Computed values

Within PET-OMat-S (machine-learned potential), Al$_7$P$_2$As$_3$Sb$_2$ in #160 (remark: without LO-TO splitting) is found to have a highest phonon wavenumber at q = 0 (without LO–TO splitting) of 421 cm^-1.
Within MACE-MPA-0 (machine-learned potential), YO$_3$ in #63 (remark: without LO-TO splitting) is found to have a highest phonon wavenumber at q = 0 (without LO–TO splitting) of 1062 cm^-1.
Within PET-MAD-S 1.6 (machine-learned potential), Na$_2$Se$_5$ in #12 (remark: without LO-TO splitting) is found to have a highest phonon wavenumber at q = 0 (without LO–TO splitting) of 260 cm^-1.
Within PET-OMat-S (machine-learned potential), VCu$_5$ in #65 (remark: without LO-TO splitting) is found to have a highest phonon wavenumber at q = 0 (without LO–TO splitting) of 250 cm^-1.
MgCd3Se2Te2 in Cmm2 was studied in PET-MAD-S 1.6 (machine-learned potential) (remark: without LO-TO splitting), where its highest phonon wavenumber at q = 0 (without LO–TO splitting) equals 265 cm^-1.
Within PET-MAD-S 1.6 (machine-learned potential), ScHfGa in #129 (remark: without LO-TO splitting) is found to have a highest phonon wavenumber at q = 0 (without LO–TO splitting) of 203 cm^-1.
Within SevenNet-0+D3(BJ) (machine-learned potential), ordered Hf$_{0.8}$Ti$_{0.2}$SSe in #156 (remark: without LO-TO splitting) is found to have a highest phonon wavenumber at q = 0 (without LO–TO splitting) of 331 cm^-1.
Within SevenNet-l3i5 (machine-learned potential), rock-salt HfC in #225 (remark: without LO-TO splitting) is found to have a highest phonon wavenumber at q = 0 (without LO–TO splitting) of 314 cm^-1.
Within r²SCAN, V$_3$Te$_4$ in #148 (remark: without LO-TO splitting) is found to have a highest phonon wavenumber at q = 0 (without LO–TO splitting) of 278 cm^-1.
EuNi$_4$Sb$_2$ in #136 was studied in MACE-MPA-0 (machine-learned potential) (remark: without LO-TO splitting), where its highest phonon wavenumber at q = 0 (without LO–TO splitting) equals 218 cm^-1.
dhcp Al (+2.25% biaxial (0001) strain at constant perpendicular cell length) was studied in r²SCAN (remark: without LO-TO splitting), where its highest phonon wavenumber at q = 0 (without LO–TO splitting) equals 328 cm^-1.
Within SevenNet-0+D3(BJ) (machine-learned potential), C₇H₄BrNS in P2₁, #4 (remark: without LO-TO splitting) is found to have a highest phonon wavenumber at q = 0 (without LO–TO splitting) of 3233 cm^-1.
Mn$_2$N in #162 was studied in PBEsol (remark: without LO-TO splitting), where its highest phonon wavenumber at q = 0 (without LO–TO splitting) equals 626 cm^-1.
Within r²SCAN, UCo$_2$ in #227 (remark: doubtful; without LO-TO splitting) is found to have a highest phonon wavenumber at q = 0 (without LO–TO splitting) of 352 cm^-1.
Zr$_2$CoSi$_3$ in #194 was studied in HSE06 (remark: without LO-TO splitting), where its highest phonon wavenumber at q = 0 (without LO–TO splitting) equals 444 cm^-1.
Ba$_2$ZrO$_2$Se$_2$ in #139 was studied in SevenNet-0 (machine-learned potential) (remark: without LO-TO splitting), where its highest phonon wavenumber at q = 0 (without LO–TO splitting) equals 281 cm^-1.
Cu$_3$NbSe$_4$ in #121 was studied in PET-OMat-S (machine-learned potential) (remark: without LO-TO splitting), where its highest phonon wavenumber at q = 0 (without LO–TO splitting) equals 281 cm^-1.
LiBa$_4$Nb$_3$O$_{12}$ in #229 was studied in PBEsol (remark: without LO-TO splitting), where its highest phonon wavenumber at q = 0 (without LO–TO splitting) equals 786 cm^-1.
NaCd$_2$GaO$_4$ in #121 was studied in MACE-MPA-0 (machine-learned potential) (remark: without LO-TO splitting), where its highest phonon wavenumber at q = 0 (without LO–TO splitting) equals 589 cm^-1.
Pd$_2$Ge$_3$ in #194 was studied in HSE06 (remark: without LO-TO splitting), where its highest phonon wavenumber at q = 0 (without LO–TO splitting) equals 223 cm^-1.
ordered Ta$_{0.5}$Nb$_{0.5}$As in #8 was studied in PET-OMAD-S (machine-learned potential) (remark: without LO-TO splitting), where its highest phonon wavenumber at q = 0 (without LO–TO splitting) equals 272 cm^-1.
MgSnCl6 in R-3 was studied in SevenNet-0 (machine-learned potential) (remark: without LO-TO splitting), where its highest phonon wavenumber at q = 0 (without LO–TO splitting) equals 297 cm^-1.
Within r2SCAN+D3(BJ), CClN in #59 (3 GPa) (remark: without LO-TO splitting) is found to have a highest phonon wavenumber at q = 0 (without LO–TO splitting) of 2278 cm^-1. Measurements on CClN (Pmmn) at ambient pressure find a highest zone-centre phonon of 2210 cm⁻¹ (polycrystal, 78 K, Raman).
Within PET-OMat-S (machine-learned potential), Rb3BiAs6Se12 in P-3 (remark: without LO-TO splitting) is found to have a highest phonon wavenumber at q = 0 (without LO–TO splitting) of 272 cm^-1.